Computed values

crystal & symmetry & case & measured & theory & remark & result \\
\hline
Ru₂WNbTa₂ & Cmmm & -3% [001] uniaxial strain & - & r2SCAN & - & lattice constant a 4.515 Å; b-axis lattice constant 13.67 Å; unit-cell parameter c 3.091 Å; ρ$_{calc}$ 14.64 g/cm³; average distance from each atom to its closest neighbor 2.728 Å; distance from ruthenium to the closest atom in its first coordination shell 2.725 Å \\
HgGeF$_{6}$ & No. 148 & - & - & r2SCAN & - & lattice constant a 5.107 Å; unit-cell parameter c 14.24 Å; ρ$_{calc}$ 5.998 g/cm³; average distance from each atom to its closest neighbor 1.867 Å \\
Ba$_{2}$ZrSnO$_{6}$ & No. 123 & - & - & HSE06 & - & lattice constant a 4.170 Å; unit-cell parameter c 8.275 Å; ρ$_{calc}$ 6.701 g/cm³; average distance from each atom to its closest neighbor 2.238 Å \\
InSbSe$_{3}$ & No. 36 & - & InSbSe3 (α, orthorhombic): density = 6.07 g/cm³ & r2SCAN+D3(BJ) & - & lattice constant a 3.951 Å; b-axis lattice constant 19.79 Å; unit-cell parameter c 6.823 Å; ρ$_{calc}$ 5.894 g/cm³; average distance from each atom to its closest neighbor 2.718 Å; distance from selenium to the closest atom in its first coordination shell 2.679 Å \\
wurtzite MgTe & - & - & a = 4.54, c = 7.395 Å, density = 3.85 g/cm³ (wurtzite) & r2SCAN & - & lattice constant a 4.573 Å; unit-cell parameter c 7.451 Å; ρ$_{calc}$ 3.738 g/cm³; average distance from each atom to its closest neighbor 2.797 Å; mean nearest-neighbour (NN) distance of tellurium for a coordination number of 4 2.798 Å \\
Pb$_{3}$SnS$_{3}$Se & No. 160 & - & - & PBEsol & - & lattice constant a 4.180 Å; unit-cell parameter c 40.97 Å; ρ$_{calc}$ 7.355 g/cm³; average distance from each atom to its closest neighbor 2.937 Å \\
MgTiRhAl & No. 216 & - & - & r2SCAN & - & lattice constant a 6.226 Å; ρ$_{calc}$ 5.561 g/cm³; average distance from each atom to its closest neighbor 2.696 Å \\
barium nickelate (BaNiO₃) & P6₃mc & - & a = 5.631, c = 4.808 Å (diffraction) & PBEsol & - & lattice constant a 5.587 Å; unit-cell parameter c 4.792 Å; ρ$_{calc}$ 6.256 g/cm³; average distance from each atom to its closest neighbor 2.054 Å; distance from oxygen to the closest atom in its first coordination shell 1.866 Å; maximum first-shell O–neighbour separation r$_{max}$ 1.869 Å \\
CaPdCuGe$_{2}$ & No. 119 & - & - & r2SCAN & - & lattice constant a 4.222 Å; unit-cell parameter c 10.14 Å; ρ$_{calc}$ 6.527 g/cm³; average distance from each atom to its closest neighbor 2.626 Å \\
Hf$_{2}$ZrSe$_{4}$Te$_{2}$ & No. 156 & under an applied pressure of 2 GPa & - & r2SCAN+rVV10 & - & lattice constant a 3.782 Å; unit-cell parameter c 18.66 Å; ρ$_{calc}$ 7.325 g/cm³; average distance from each atom to its closest neighbor 2.707 Å; distance from tellurium to the closest atom in its first coordination shell 2.864 Å; maximum first-shell Te–neighbour separation r$_{max}$ 2.886 Å \\
Ti$_{2}$NbMo$_{3}$ & No. 6 & - & - & r2SCAN & - & lattice constant a 4.372 Å; b-axis lattice constant 3.203 Å; unit-cell parameter c 7.264 Å; ρ$_{calc}$ 8.155 g/cm³; average distance from each atom to its closest neighbor 2.713 Å; mean nearest-neighbour (NN) distance of niobium for a coordination number of 14 2.951 Å \\
HgN$_{2}$ & No. 12 & - & - & r2SCAN & - & lattice constant a 3.562 Å; ρ$_{calc}$ 4.828 g/cm³; average distance from each atom to its closest neighbor 1.872 Å; conventional unit cell angle β 96.48 ° \\
Se$_{4}$O$_{9}$ & No. 148 & - & - & r2SCAN+D3(BJ) & - & lattice constant a 8.984 Å; unit-cell parameter c 14.02 Å; ρ$_{calc}$ 4.677 g/cm³; average distance from each atom to its closest neighbor 1.730 Å; distance from selenium to the closest atom in its first coordination shell 1.655 Å; maximum first-shell Se–neighbour separation r$_{max}$ 1.846 Å \\
GaAl$_{2}$BN$_{4}$ & No. 82 & under an applied pressure of 2 GPa & - & r2SCAN & - & lattice constant a 4.219 Å; unit-cell parameter c 8.361 Å; ρ$_{calc}$ 4.252 g/cm³; average distance from each atom to its closest neighbor 1.725 Å; distance from gallium to the closest atom in its first coordination shell 1.927 Å; maximum first-shell Ga–neighbour separation r$_{max}$ 1.927 Å \\
Ta$_{3}$Tl & No. 123 & - & - & r2SCAN & - & lattice constant a 3.450 Å; unit-cell parameter c 6.367 Å; ρ$_{calc}$ 16.38 g/cm³; average distance from each atom to its closest neighbor 2.878 Å; distance from thallium to the closest atom in its first coordination shell 2.989 Å; maximum first-shell Tl–neighbour separation r$_{max}$ 3.450 Å \\
Zr$_{3}$CuAu$_{2}$Ga$_{3}$Sn$_{3}$ & No. 2 & - & - & r2SCAN & - & lattice constant a 5.835 Å; b-axis lattice constant 6.016 Å; unit-cell parameter c 7.308 Å; ρ$_{calc}$ 9.537 g/cm³; average distance from each atom to its closest neighbor 2.872 Å; distance from gold to the closest atom in its first coordination shell 2.900 Å \\
monoclinic wolframite-type CuWO$_{4}$ & - & biaxially strained by +2% in the (010) plane & unstrained CuWO4 (P-1): density = 7.5 g/cm³ (298 K) & HSE06 & not the ground state & lattice constant a 4.827 Å; ρ$_{calc}$ 7.655 g/cm³ \\
Sc$_{3}$GaSi$_{2}$ & No. 71 & - & - & r2SCAN & - & lattice constant a 3.871 Å; b-axis lattice constant 4.017 Å; unit-cell parameter c 14.36 Å; ρ$_{calc}$ 3.879 g/cm³; average distance from each atom to its closest neighbor 2.748 Å; mean nearest-neighbour (NN) distance of gallium for a coordination number of 8 2.763 Å \\
periclase (MgO) & - & - & a = 4.216 Å, density = 3.6 g/cm³ (periclase, specific gravity) & r2SCAN & - & lattice constant a 4.195 Å; ρ$_{calc}$ 3.627 g/cm³; average distance from each atom to its closest neighbor 2.097 Å; distance from magnesium to the closest atom in its first coordination shell 2.097 Å; maximum first-shell Mg–neighbour separation r$_{max}$ 2.097 Å \\
AgCuCdSnSeS3 & P1 & +3% biaxial strain in the (010) plane & - & r2SCAN & - & lattice constant a 5.808 Å; b-axis lattice constant 5.449 Å; unit-cell parameter c 7.326 Å; ρ$_{calc}$ 4.983 g/cm³; average distance from each atom to its closest neighbor 2.420 Å; distance from tin to the closest atom in its first coordination shell 2.458 Å \\
AlBN$_{2}$ & No. 115 & biaxially strained by +1% in the (001) plane & - & r2SCAN & - & lattice constant a 2.825 Å; unit-cell parameter c 8.148 Å; ρ$_{calc}$ 3.360 g/cm³; average distance from each atom to its closest neighbor 1.721 Å; distance from nitrogen to the closest atom in its first coordination shell 1.652 Å; maximum first-shell N–neighbour separation r$_{max}$ 1.840 Å \\
Mg$_{5}$CdPt$_{4}$Au$_{2}$ & No. 139 & under an applied pressure of 5 GPa & - & r2SCAN & - & lattice constant a 4.242 Å; unit-cell parameter c 21.06 Å; ρ$_{calc}$ 12.34 g/cm³; average distance from each atom to its closest neighbor 2.716 Å; distance from platinum to the closest atom in its first coordination shell 2.679 Å; maximum first-shell Pt–neighbour separation r$_{max}$ 2.999 Å \\
ZrIr2Zn & P4/mmm & - & - & r2SCAN & - & lattice constant a 4.171 Å; unit-cell parameter c 3.565 Å; ρ$_{calc}$ 14.49 g/cm³; average distance from each atom to its closest neighbor 2.743 Å; distance from zirconium to the closest atom in its first coordination shell 2.743 Å; maximum first-shell Zr–neighbour separation r$_{max}$ 2.949 Å \\
TaMo$_{2}$S$_{5}$Se & No. 156 & - & - & rVV10 & - & lattice constant a 3.292 Å; unit-cell parameter c 18.54 Å; ρ$_{calc}$ 5.841 g/cm³; average distance from each atom to its closest neighbor 2.473 Å \\
YWN$_{3}$ & No. 6 & biaxially strained by -1.2% in the (001) plane & - & r2SCAN & - & lattice constant a 4.002 Å; b-axis lattice constant 3.579 Å; unit-cell parameter c 5.612 Å; ρ$_{calc}$ 6.940 g/cm³; average distance from each atom to its closest neighbor 1.948 Å; distance from yttrium to the closest atom in its first coordination shell 2.260 Å \\
SrIn2O4 & Pnma & -0.8% biaxial strain in the (001) plane & SrIn2O4 (Pnma): a = 9.809, b = 3.265, c = 11.449 Å (diffraction, on the paper's own axes) & r2SCAN & - & lattice constant a 9.772 Å; b-axis lattice constant 3.250 Å; unit-cell parameter c 11.61 Å; ρ$_{calc}$ 6.871 g/cm³; average distance from each atom to its closest neighbor 2.222 Å; distance from strontium to the closest atom in its first coordination shell 2.536 Å \\
LaCuOTe & No. 129 & - & a = 4.181, c = 9.342 Å (Rietveld refinement of powder diffraction) & r2SCAN & - & lattice constant a 4.176 Å; unit-cell parameter c 9.378 Å; ρ$_{calc}$ 7.028 g/cm³; average distance from each atom to its closest neighbor 2.524 Å \\
Cd$_{3}$PCl$_{3}$ & No. 6 & - & Cd3PCl3 (trigonal, P-3): density = 4.4 g/cm³ (powder, measured density) & r2SCAN & - & lattice constant a 6.964 Å; b-axis lattice constant 4.374 Å; unit-cell parameter c 7.033 Å; ρ$_{calc}$ 3.707 g/cm³; average distance from each atom to its closest neighbor 2.514 Å; conventional unit cell angle β 97.03 ° \\
La2Cu2GeSn & P-6m2 & - & - & PBEsol & - & lattice constant a 4.410 Å; unit-cell parameter c 8.085 Å; ρ$_{calc}$ 7.272 g/cm³; average distance from each atom to its closest neighbor 2.763 Å \\
YNbO$_{4}$ & No. 12 & - & YNbO4 (C2/c): density = 5.52 g/cm³ & r2SCAN & - & lattice constant a 13.48 Å; b-axis lattice constant 3.975 Å; unit-cell parameter c 7.140 Å; ρ$_{calc}$ 4.448 g/cm³; average distance from each atom to its closest neighbor 1.969 Å; conventional unit cell angle β 106.3 ° \\
Sr$_{2}$FeAuO$_{6}$ & No. 148 & - & - & PBEsol & not the ground state & lattice constant a 5.601 Å; unit-cell parameter c 13.27 Å; ρ$_{calc}$ 7.243 g/cm³; average distance from each atom to its closest neighbor 2.028 Å \\
W$_{2}$HfSi$_{2}$C$_{5}$ & No. 156 & - & - & r2SCAN & - & lattice constant a 3.196 Å; unit-cell parameter c 14.07 Å; ρ$_{calc}$ 8.838 g/cm³; average distance from each atom to its closest neighbor 1.960 Å \\